Calculations on ilmenite-type ZnGeO3 (R-3) with HSE06 hybrid DFT yield a volume of 9.9 A^3/atom.
Calculations on ditin trioxide (P2_1/c) (-2.25% (001) biaxial strain) with r2SCAN meta-GGA yield a volume of 13.6 A^3/atom.
With rVV10, we obtain for anorpiment (diarsenic trisulfide) (P-1) a volume of 25.2 A^3/atom. In the lab, it shows a volume of 24.42 Å³/atom (diffraction).
With HSE06 hybrid DFT, we obtain for calcium sulphate (Pmn2_1) a volume of 13.3 A^3/atom. Measurements on CaSO4 (Cmcm) find a volume of 12.73 Å³/atom (diffraction).
With rVV10, we obtain for AsAt3 (R-3) (P = 3 GPa) a volume of 36.2 A^3/atom.
With DFT (PBEsol), we obtain for RhPt5 (C2/m) (+1.2% uniaxial strain parallel to [100]) a volume of 14.8 A^3/atom.
Calculations on Ba3Au2Hg2As4 (P-3m1) with DFT (PBEsol) yield a volume of 26.6 A^3/atom.
Calculations on ScGa2 (P6/mmm) with PET-OMAD-S (machine-learned potential) yield a volume of 17.1 A^3/atom. Experiment gives ScGa2 (Imma) a volume of 18.06 Å³/atom (diffraction).